Simulation summary

r2SCAN+SOC gives YScAlN3 (C2/m) a volume of 11 A^3/atom. r²SCAN predicts that SrAuCuGe2 (I-4m2) (+1.5% biaxial strain in the (001) plane) has a volume of 20 A^3/atom. r²SCAN gives Ti2S3 (C2/m) a volume of 17 A^3/atom. MACE-MPA-0 (machine-learned potential) gives In2BiSbS6 (Pmn21) a volume of 26 A^3/atom. HSE predicts that S2 Se2 Ti1 Zn2 (Fmm2) has a volume of 24 A^3/atom. r2SCAN+SOC predicts that Mo1 Ta1 Ti1 W1 (Cmm2) has a volume of 16 A^3/atom. optB86b-vdW predicts that Pd2Si (R-3m) has a volume of 15 A^3/atom. As measured, Pd2Si (P-62m) has a volume of 13.94 Å³/atom (diffraction). r²SCAN predicts that Mg3 S2 Se1 (Immm) has a volume of 18 A^3/atom. HSE gives C1 N2 Nb4 Si1 (Pmm2) a volume of 12 A^3/atom. SCAN+rVV10 predicts that Os1 Ti3 (Immm) has a volume of 16 A^3/atom. MACE-MPA-0+D3(BJ) (machine-learned potential) predicts that Lu1 Nb1 O4 (P2/c) has a volume of 12 A^3/atom. r2SCAN+D3(BJ) gives As4S3 (R-3m) (at 1.5 GPa) a volume of 20 A^3/atom. In experiments on As4S3 (Pnma) at ambient pressure, the volume is 26.08 Å³/atom (diffraction).